DFT results

Calculations on HoNi2Ge2 in I4/mmm with DFT-r2SCAN yield a formation energy of -0.71 eV/atom.

Calculations on CuKrI in P4/nmm with r²SCAN, of the electrons alone yield a RI of 1.866 and a double refraction of 0.264.

Calculations on Sr12O11 in P4/mmm with r²SCAN+rVV10 yield a volume per atom of 18.0 Å3/atom.

With DFT-r2SCAN, we obtain for LiY2CI2 in P-3m1 a magnetization M of 0.00 μB/atom.

Calculations on cubic (3C) SiC with aluminum doping of 10^17.5 cm⁻³, annealed at 1200 °C after growth at 1800 °C, an anion share of 0.5 and a hydrogen pressure of 10^−1 bar with VASP (PBEsol with hybrid band edges) (remark: hydrogen from H2 or its compound with the anion, whichever gives it the lower chemical potential) yield a decimal logarithm of the hole number density per cubic centimetre of 17.45, an acceptor energy level of 0.0839 eV and a supersaturation (μ − μ_sat) of -1.13 eV.

Calculations on SnGe2O6 in P42/mnm with DFT-HSE06 yield a theoretical band gap of 3.29 eV.

With our DFT code (PBEsol), we obtain for Si: silicon with 3 Si added, structure b39126 an E − E_start of 0.50 eV.

Calculations on AcInGe in P3m1 with DFT-r2SCAN yield a volume per atom of 29.6 Å3/atom.

Calculations on PbLaBiO6 in P312 with DFT-HSE06 yield a theoretical lowest direct bandgap of 3.19 eV.

Calculations on BaIr2Al2 in P4/nmm with DFT-r2SCAN yield a formation energy of -0.76 eV/atom.

Calculations on the Cs3BN2 (112) surface in I4/mmm with r²SCAN+rVV10 (remark: perhaps lowered by a distortion) yield a γ_surf of 0.26 J m-2.

With r²SCAN+rVV10, we obtain for Ca6MoH12 in R-3 a magnetization M of 0.06 μB/atom.

With DFT-r2SCAN, we obtain for cubic perovskite SrTaO3 in Pm-3m a formation energy of -3.12 eV/atom.

Calculations on In4TiGe3O14 in P21/m with DFT-HSE06 yield a theoretical lowest direct bandgap of 3.28 eV.

With DFT-r2SCAN, we obtain for Ac2SnTe in R-3m a volume per atom of 39.9 Å3/atom.

With evGW0, we obtain for rhombohedral lanthanum aluminum oxide in R-3c a theoretical band gap of 6.42 eV. Experimentally, LaAlO3 (R-3c) has a band gap of 5.6 eV (perovskite).

Calculations on TlAl3P2S2 in I-4m2 with DFT-HSE06 yield a theoretical lowest direct bandgap of 2.57 eV.

With r²SCAN+rVV10, we obtain for Rh2Ru2Te3I2 in R3m a magnetization M of 0.00 μB/atom.

Calculations on K5AlO4 in I222 with DFT-HSE06 yield a theoretical lowest direct bandgap of 3.38 eV.

With DFT-HSE06, we obtain for KCd2IO6 in R3 a theoretical band gap of 2.99 eV.

Calculations on aluminium monoxycarbide in R-3m with DFT-HSE06 yield a volume per atom of 11.5 Å3/atom.

Calculations on TmNiIn in P-62m with DFT-r2SCAN yield a density of 9.85 g/cm^3, an E_compound − E_competing phases of 8 meV/atom and a N(EF) of 0.85 per eV per atom.

With r²SCAN+rVV10, we obtain for ZrTeI in Pmn21 a magnetization M of 0.02 μB/atom.

With the study of doping limits (r²SCAN+rVV10, against HSE06's band edges), we obtain for Ba2ZnP2 in Ibam an EF − EV at the p-type doping limit of -0.23 eV and an n-type doping limit below the CBM of 0.04 eV.

Calculations on the (101) surface of NiSb2 in Pnnm (no spin) with DFT-r2SCAN yield a γ_surf of 0.62 J m-2.

Calculations on scandium orthoniobate in I41md with DFT-r2SCAN yield a theoretical lowest direct bandgap of 3.32 eV. In the lab, ScNbO4 (monoclinic wolframite-type, P2/c) shows a band gap of 4.8 eV (powder, UV-vis diffuse reflectance).

With DFT-r2SCAN, we obtain for Pt4TlAs4P2 in Cc a density of 10.85 g/cm^3, an E_compound − E_competing phases of 35 meV/atom, an atomisation energy per atom of 4.45 eV/atom and a N(EF) of 0.30 per eV per atom.

Calculations on the barium titanium oxide (10-10) surface in P63/mmc with r²SCAN+rVV10 yield a γ_surf of 1.04 J m-2.

Calculations on Cu/Ir(111) (ε = +1.5%, T = 400 °C) with RPBE harmonic vibrations yield an adsorbate–substrate stretch frequency of on-top CO of 412 cm^-1 and a ν_C–O (on-top CO) of 2039 cm^-1.

Calculations on In2O3: In2O3 with 1 N and 2 Sn added, and 2 In removed, in charge state +1, structure 96e67a with our DFT code (PBEsol) yield an E − E_start of -0.34 eV.

With our DFT code (PBEsol), we obtain for HfO2: polar orthorhombic HfO2 with 1 Al added, and 1 Hf and 2 O removed, in charge state +1, structure abaa55 an E − E_start of -0.29 eV.

With HSE (33% exchange) defect energies with mass action, we obtain for 10^19.35 cm⁻³ As-doped ZnTe from growth at 1000 °C and anion share 0.35 a decimal logarithm of the hole number density per cubic centimetre of 19.35, a log₁₀(compensating charge density/cm⁻³) of 16.93 and a supersaturation (μ − μ_sat) of -0.134 eV.